Q: What does DFT-r2SCAN give for B1 rubidium hydride (under biaxial strain of +0.75% in the (001) plane)?
A: The computed lowest direct band-gap energy E_dir is 3.304 eV.
Experiment gives unstrained RbH (Fm-3m) an optical gap of 4.91 eV (at an unstated temperature, by optical transmission).

Q: What does EAM (force field) give for γ-TiCu (P4/nmm, tetragonal) (-3% axial strain in the [001] direction)?
A: The strain energy is 1.900 meV per atom and the applied uniaxial stress (σ > 0 for tension) is -1.319 GPa.

Q: What does DFT-PBE give for tetragonal YFe2B2 (I4/mmm, tetragonal)?
A: The computed Eg is 0.00 eV.

Task: estimate the optB88-vdW result for trigonal barium titanium sulfide (P3m1, trigonal).
Answer: orientationally averaged effective hole mass (harmonic average) 0.971 m_0, Hill-averaged shear modulus GH 10.86 GPa, polycrystalline Young's modulus (Hill) 30.79 GPa, elastic constant C11 76.52 GPa and elastic constant C12 68.47 GPa